According to SevenNet-0+D3(BJ) (machine-learned potential), TiP2O6F2 (P-3m1) has a softest optical mode frequency at q = 0 (negative if unstable) of -39.64 cm-1. According to r2SCAN+rVV10, Fe2Cr3O12 (P2_1/c) (remark: not the ground state) has an E_f of -1.7 eV/atom. At the r2SCAN level, CsCdBiBr6 (P312) shows an E_f of -1.3 eV/atom. At the r2SCAN level, Ti2Bi (I4/mmm) shows a lattice parameter a of 4.143 Å, a c-axis lattice parameter of 14.30 Å, a mass density of 8.245 g cm⁻³, a mean NN distance of 2.920 Å, a distance from titanium to the closest atom in its first coordination shell of 2.915 Å and a longest Ti–X distance (X = first-shell neighbor) of 2.968 Å. At the PBEsol level, ordered Ga0.375Al0.625N (P1) (P1 chemical order, 50% hetero-pairs) shows an E_f of -1.2 eV/atom. According to rev-vdW-DF2, CuS2C2O6F6 (P-1) has a cell volume per atom of 13 Å^3/atom. In experiments on it, the volume is 13.02 Å³/atom (diffraction). At the LDA level, Be3ZnS2Te2 (P3m1) shows a calculated band gap E_g of 0.8 eV. At the rev-vdW-DF2 level, L12 YPd3 (Pm-3m) shows a cell volume per atom of 17 Å^3/atom. Measurements on it find a volume of 16.74 Å³/atom (diffraction). At the PBEsol level, GaNbO4 (Cmmm) shows a bulk modulus B_0 of 201 GPa. At the PBEsol level, TaZr2C (Cmmm) shows a cell volume per atom of 17 Å^3/atom. At the PBEsol level, Au3Ge (Imm2) shows a density of states within about 0.2 eV of the Fermi energy of 0.353 states/eV per atom, a Fermi-surface average of v_F of 7.728 10⁵ m/s, a Voigt–Reuss–Hill shear modulus of 16.74 GPa, a modulus of elasticity (Hill average) of 47.86 GPa, an E − E(Pmmn) of 10.20 meV/atom and a VRH Poisson's ratio of 0.429. At the HSE03 level, TlFeSe2 (C2/m) (uniaxially strained by -2% along [010]) (remark: not the ground state; doubtful: this method may have relaxed the cell to another structure than the given one) shows a density of states within about 0.2 eV of the Fermi energy of 0.300 states/eV per atom. At the HSE12s level, Pt5NiAs (P4/mmm) shows a density of states within about 0.4 eV of the Fermi energy of 0.350 states/eV per atom and a maximum atom-resolved spin moment of 1.810 μ_B. At the PET-OMat-S (machine-learned potential) level, HfTi2Fe3Ir3Ga3 (Imm2) shows a softest optical mode frequency at q = 0 (negative if unstable) of 94.39 cm-1. According to HSE06+D3, C7H5Br2NO2 (P-1) (under 3 GPa pressure) has a calculated minimum direct energy gap of 3.763 eV. At the PET-OMAD-S (machine-learned potential) level, KLiTlAs (R3m) shows a cell volume per atom of 27 Å^3/atom. At the HSE06 level, AuGaGeSe4 (I-4) shows an effective mass of electrons of 0.15 m0. At the r2SCAN level, MnNi7 (Fm-3m) (at 8 GPa) shows a cell volume per atom of 10 Å^3/atom. At the LDA level, CuFeBi (P4/nmm) (uniaxially strained by +0.8% along [001]) (remark: doubtful) shows a magnetocrystalline anisotropy energy (positive for an easy axis) of -0.353 meV/atom and a magnetocrystalline anisotropy energy per unit volume (positive values favor an easy axis) of -3.488 MJ/m³. According to MS-PBEl, CoAg2CuIn2 (P3m1) (remark: doubtful: it includes the strain energy of another functional's geometry) has an E_f of 0.1 eV/atom. According to r2SCAN+D3(BJ)-ATM, C4H6I2N2Zn (Cmcm) (under 2 GPa pressure) has a cell volume per atom of 15 Å^3/atom. Experiment gives C4H6I2N2Zn (Cmcm) at ambient pressure a volume of 17.37 Å³/atom (220 K, diffraction). At the HSEsol level, C7H3F2N (P2_1/m) shows a calculated minimum direct energy gap of 4.449 eV. According to WC, WTiO4 (I4_1md) ((001) in-plane biaxial strain of +2.4%, no out-of-plane cell relaxation) (remark: doubtful: the average over energy may be far from the value at the Fermi level itself, and can even change the other way) has a density of states within about 0.4 eV of the Fermi energy of 0.529 states/eV per atom. According to PET-OMAD-S (machine-learned potential), Pb4Si7C (Pm) has an E_f of 0.3 eV/atom. According to PBEsol, Co2PtPd (P4/nmm) has a density of states within about 0.2 eV of the Fermi energy of 0.974 states/eV per atom, a DOS spin polarization near E_F of -60.88 %, a maximum atom-resolved spin moment of 1.915 μ_B, a μ_orb of the most magnetic element of 0.076 μ_B, a Voigt–Reuss–Hill shear modulus of 112.3 GPa and a modulus of elasticity (Hill average) of 290.7 GPa. At the HSE06 level, HgCd2SSe2 (Cm) shows a calculated band gap E_g of 1.0 eV. According to SOGGA, Ca2MgZnN (P4/mmm) has a cell volume per atom of 20 Å^3/atom. According to OFR2, Zr4Co3NiSi4 (Pm) (shear strain of +2.25% between the [010] and [001] directions) has a calculated band gap E_g of 0.0 eV. At the PBEsol level, Lu2ScAuO6 (P-1) (remark: doubtful: two programs disagree under PBEsol) shows an optical transition energy (median) of 7.070 eV. According to HSE06, CaPdAuGa2 (I-4m2) (at 2.5 GPa) has a calculated band gap E_g of 0.0 eV. At the HSE06+D3 level, HgGaBr4 (P-1) (+3% biaxial strain in the (001) plane) shows a lattice parameter a of 7.062 Å, a lattice constant b of 7.229 Å, a c-axis lattice parameter of 9.831 Å, a mass density of 4.619 g cm⁻³, a mean NN distance of 2.384 Å and a distance from bromine to the closest atom in its first coordination shell of 2.309 Å. According to PET-OMat-S (machine-learned potential), Sr2PdI (P2_1/m) has a softest optical mode frequency at q = 0 (negative if unstable) of 46.50 cm-1.